Compound	Symmetry	System	measured	Functional	Remark	Result
BiLiNa2O4	Fmmm	-	-	DFT-r2SCAN	-	mean interatomic distance between sodium and its 6 nearest neighbouring atoms 2.381 Å
As3In5P2	I-4m2	-	As3In5P2 (alloy, F-43m): band gap 0.79 eV (film, 77 K, photoluminescence)	MVS	-	theoretical minimum direct energy gap 1.483 eV
Mn4Fe3NiGe4	Imm2	-	-	DFT-HSE06	-	density of states within about 0.4 eV of the Fermi energy 0.239 states/eV per atom; spin polarization ratio near the Fermi energy -14.90 %; maximum local spin moment 3.712 μB
Al2As5B2Ga	R3m	Pb substitutional on Ga, 1 in 4	-	DFT-r2SCAN	-	theoretical largest Eg near the Fermi energy 0.297 eV
AsBi3Sc8Te4	R-3m	neutral Bi-on-Te antisite defect (site 2 of 2), 32-atom cell	-	r2SCAN+SOC	-	density of states within about 0.4 eV of the Fermi energy 0.512 states/eV per atom
(110) CrMoTa4 surface	P4/mmm	6.7 Å film	-	DFT-HSE06	doubtful: it includes the strain energy of another functional's geometry	surface formation energy 2.91 J m⁻²
Co4RhTa	F-43m	Cu substitutional on Co, 1 in 16	-	DFT-HSE06	doubtful: the cells may be in different spin or electronic states, so their differences needn't come from the stated change	density of states within about 0.4 eV of the Fermi energy 0.320 states/eV per atom; spin polarization ratio near the Fermi energy -21.86 %; net spin magnetisation per cell 29.53 μB; maximum local spin moment 2.156 μB
AlGa5Sb6	Pm	As substitutional on Sb (site 5 of 6), 1 in 12	-	DFT-r2SCAN	-	length of lattice vector a 7.479 Å; b-axis lattice constant 4.319 Å; cell parameter along the c axis 10.55 Å; average nearest-neighbor distance at the 4-coordinate dopant site 2.526 Å; atomic volume change ΔΩ/Ω0 -1.807 %
(010) O4ScY surface	Cm	3.5 Å film	-	DFT-PBEsol	-	CBM depth below vacuum 2.02 eV
Ag2CoCu3	P-3m1	-	-	PET-OMat-S (machine-learned potential)	-	lowest optical phonon frequency at Γ (imaginary shown as negative) 43.75 cm^-1
B3V	C2/m	-	-	DFT-r2SCAN	-	minimum distance between any two atoms 1.734 Å
(100) MgNiO3 surface	Pnma	7.7 Å film	-	SevenNet-0 (machine-learned potential)	-	surface formation energy 0.86 J m⁻²
CaCu4Mg4Sc	P-1	-	-	BEEF-vdW	-	formation energy -0.07 eV per atom
BiCY3	P6_3/mmc	-	-	SevenNet-l3i5 (machine-learned potential)	-	formation energy -0.65 eV per atom
BaH4O4P2	Ccce	N substitutional on O, 1 in 16	-	rVV10	-	net spin magnetisation per cell 1 μB; maximum local spin moment 0.520 μB
Al3As8In5	Pm	neutral As-site vacancy (site 8 of 8), 32-atom cell	-	r2SCAN+D3(BJ)	doubtful: the moment doesn't fit the electron count, so bands are partly filled on this k-mesh	net spin magnetisation per cell 0.889 μB; maximum local spin moment 0.097 μB
(11-20) C3Hf4 surface	R-3m	6.5 Å film	-	DFT-HSE06	-	density of states within about 0.2 eV of the Fermi energy 0.312 states/eV per atom
(11-20) Al3CuTi4 surface	R3m	5.7 Å film	-	HSE03	doubtful: the cells may differ in a second way, such as a distortion that only some of them made, so their differences needn't come from the stated change	electron work function 3.62 eV
MgO2V	C2/m	Y substitutional on Mg, 1 in 8	-	DFT-PBEsol	-	net spin magnetisation per cell 0.964 μB; maximum local spin moment 2.075 μB
IrMg6Zn	I4/mmm	-	-	DFT-r2SCAN	-	density of states within about 0.4 eV of the Fermi energy 0.291 states/eV per atom
Ta2Co3Ru	R-3m	-	-	vdW-DF-C09	-	magnetic moment per atom 0.00 Bohr magnetons per atom
(111) Ir3Rh surface	Pm-3m	4.4 Å film	-	r2SCAN+SOC	-	electron work function 5.38 eV
AuGaLa6	C2/m	Ge substitutional on Ga, 1 in 4	-	DFT-r2SCAN	-	density of states within about 0.4 eV of the Fermi energy 0.965 states/eV per atom
Nb6S8Sn	P-3	-	-	DFT-r2SCAN	-	density of states within about 0.4 eV of the Fermi energy 0.243 states/eV per atom
Pt3S2Se8Ta2	C2/m	2D sheet, 1 layer	-	r2SCAN+D3(BJ)	-	density of states within about 0.2 eV of the Fermi energy 0.228 states/eV per atom
chalcopyrite AGSe	-	Zn substitutional on Ga, 1 in 10	undoped AgGaSe2 (chalcopyrite, I-42d): band gap 1.8 eV (298 K)	DFT-HSE06	-	theoretical largest Eg near the Fermi energy 1.375 eV; theoretical E_LUMO − E_HOMO 0.000 eV
AlNaO6PbSn	R3	-	-	WC	doubtful: it includes the strain energy of another functional's geometry	formation energy -1.81 eV per atom
Sc2PtPd	Fm-3m	(110) surface, 13.8 Å film	-	DFT-HSE06	-	theoretical electronic band gap 0.00 eV
Mo2Si8TiW	P4/mmm	neutral W-site vacancy, 48-atom cell, from the pure elements	-	DFT-HSE06	doubtful: it includes the strain energy of another functional's geometry	ΔEf 4.34 eV
CoMo2NiTi4	I4/mmm	-	-	DFT-r2SCAN	-	formation energy -0.22 eV per atom
Sr3CaZn2	P4mm	-	-	MACE-MPA-0 (machine-learned potential)	without LO-TO splitting	highest optical phonon frequency at Γ 134 cm^-1
Ir2MnTe6	C2/m	-	-	PET-OMat-S (machine-learned potential)	-	lowest optical phonon frequency at Γ (imaginary shown as negative) 63.81 cm^-1